First-principles data

We ran r2SCAN on Na2BeB2O5 [C2] and found that its cell volume per atom is 11 Å^3/atom. Measurements on Na2BeB2O5 (C2/c) find a volume of 10.51 Å³/atom (293 K, diffraction).

We ran r2SCAN on smithsonite (zinc carbonate) [R$\bar{3}$c] and found that its mass density is 4.46 g/cm3, its decomposition energy (negative if stable) is -101 meV atom⁻¹ and its E$_{coh}$ is 5.10 eV per atom. When ZnCO3 (R-3c) is measured, the density is 4.42 g/cm³.

When TbNi2P2 [I4/mmm] is calculated with PBEsol, quasi-harmonic to first order, the average linear thermal expansion coefficient at 300 K (PBEsol) is 11.7 ×10⁻⁶ K⁻¹, the linear thermal expansivity α averaged from 300 K to 1000 K using the PBEsol functional is 12.6 ×10⁻⁶ K⁻¹, the PBEsol Grüneisen parameter γ at 300 K is 2.05 and the PBEsol thermal pressure coefficient at 300 K is 5.59 MPa/K.

When K$_{2}$Zn [Pnma] is calculated with r2SCAN+rVV10, for the best-conducting or the mean polarisation, the lowest plasmon energy for the electric field along the most conductive direction or averaged over directions is 4.82 eV.

When gypsum (CaSO$_{4}$·2H$_{2}$O) is calculated with r2SCAN, the cell volume per atom is 10 Å^3/atom. In the lab, CaSO4·2H2O (C2/c) shows a volume of 10.22 Å³/atom (150 K, diffraction).

When CaIn$_{7}$Sn [P3m1] is calculated with r2SCAN, the bandwidth of hyperbolic dispersion is 0.00 eV, the C*$_{ab}$ is 1, the lightness L* is 93, the CIELAB a* is 0.00, the b* is 1 and the minimum plasma energy over polarizations is 2.90 eV.

When Cs3PO4 [Pnma] (no spin) is calculated with r2SCAN, the enthalpy of formation is -2.3 eV per atom. In the lab, Cs3PO4 (Pnma) shows a formation enthalpy of -1909 kJ/mol (298 K).

We ran r2SCAN, of the electrons alone, at long wavelengths on PdGeS [Pca21] and found that its birefringence is 0.281 and its optical index n is 4.641.

We ran r2SCAN on KGeSiH [C2/m] and found that its calculated Kane parameter E$_{p}$ for the transition across the lowest direct bandgap is 0.21 eV and its calculated absorption onset relative to the band gap is 0.31 eV.

When PbLa$_{2}$SbTe$_{2}$ [P$\bar{4}$m2] is calculated with r2SCAN, the magnetic moment per atom is 0.0 μB/atom.

When CaYAgS$_{3}$ [P$\bar{3}$m1] is calculated with HSE06, the calculated bandgap is 0.0 eV.

We ran PBEsol, for the best-conducting or the mean polarisation on CaAu$_{2}$ [P6/mmm] (wavelength: 633, thickness: 10) and found that its lowest plasmon energy for the electric field along the most conductive direction or averaged over directions is 7.98 eV.

When CaGa$_{2}$Ge$_{2}$O$_{8}$ [P$\bar{1}$] is calculated with r2SCAN, the magnetic moment per atom is 0.0 μB/atom.

We ran DD-RSH-CAM with spin-orbit coupling on tetragonal bismuth oxybromide [P4/nmm] and found that its calculated lowest direct band-to-band transition energy minus band gap in DD-RSH-CAM is 0.21 eV.

We ran HSE06 on NaScSe$_{2}$ [R$\bar{3}$m] and found that its calculated bandgap is 2.2 eV.

We ran r2SCAN on CaZrB4 [P6/mmm] and found that its r2SCAN resistivity of a square wire of width 8 nm at 300 K is 29.1 μΩ-cm.

When lithium nitride hydride [I4$_{1}$/a] is calculated with r2SCAN, the nuclear quadrupole resonance (NQR) frequency of lithium-7 is 0.216 MHz and the C$_{Q}$(⁷Li) is 0.388 MHz.

When PdPtGe$_{2}$Se$_{2}$ [P2$_{1}$] is calculated with HSE06, the calculated minimum direct band gap is 1.02 eV.

When Tl4IBr3 [Im-3m] is calculated with r2SCAN+rVV10, the static dielectric constant κ is 52.

We ran r2SCAN on YSn$_{4}$Sb$_{5}$ [R$\bar{3}$m] and found that its magnetic moment per atom is 0.0 μB/atom.

When ScHfCuZn [P4mm] is calculated with PBEsol, the magnetic moment per atom is 0.0 μB/atom.

We ran r2SCAN+rVV10 on KCuTe$_{2}$ [P4/nmm] and found that its mass density is 5.18 g/cm3, its E$_{coh}$ is 3.08 eV per atom and its DOS at the Fermi level is 0.43 per eV per atom.

When Sr3MgTiN4 [Pnna] is calculated with r2SCAN, the cell volume per atom is 17 Å^3/atom.

When CuGe2P3 [Cc] is calculated with HSE06, the cell volume per atom is 19 Å^3/atom.